Computed values

HSE06 gives Cu2P (Fm-3m) an average volume per atom of 13.8 A^3/atom. AM05 gives Mo3Mn (Cmmm) an average volume per atom of 14.2 A^3/atom. BEEF-vdW gives orthorhombic YAlO3 (at 9 GPa) an average volume per atom of 10.0 A^3/atom. Measurements on YAlO3 (P63/mmc) at ambient pressure find a volume of 12.34 Å³/atom (diffraction). r2SCAN predicts that K2NaSb (F-43m) has an average volume per atom of 33.1 A^3/atom. PBEsol predicts that V6Mo3ZnRu2 (Immm) has an average volume per atom of 13.6 A^3/atom. r2SCAN predicts that Ni6SiAs (P4/mmm) has an average volume per atom of 10.8 A^3/atom. PBEsol predicts that MgLi2SbS4 (I-42m) has an average volume per atom of 22.4 A^3/atom. HSE06 gives CaFeMnP2 (I-4m2) an average volume per atom of 14.6 A^3/atom. r2SCAN predicts that ordered BaS0.2Se0.8 (Immm) (+0.8% uniaxial strain along [010]) has an average volume per atom of 36.2 A^3/atom. PET-OMat-S (machine-learned potential) predicts that 2H-ZnSe has an average volume per atom of 23.6 A^3/atom. Experimentally, it has a volume of 22.39 Å³/atom (diffraction). HSE06 predicts that GaAl3Sb3As (Pmm2) (-0.75% biaxial strain in the (100) plane) has an average volume per atom of 27.3 A^3/atom. revTPSS gives LaRuRh2B (P4/mmm) an average volume per atom of 15.2 A^3/atom. PBEsol gives SiC2P4 (Pn-3m) an average volume per atom of 52.5 A^3/atom. r2SCAN gives SrMgAl4 (P6/mmm) an average volume per atom of 22.4 A^3/atom. PBEsol predicts that SnPb3STe2Se (Pm) has an average volume per atom of 30.1 A^3/atom. Stillinger-Weber (force field) predicts that Zn3S2Se (I-4m2) (-1% biaxial strain in the (100) plane) has an average volume per atom of 20.7 A^3/atom.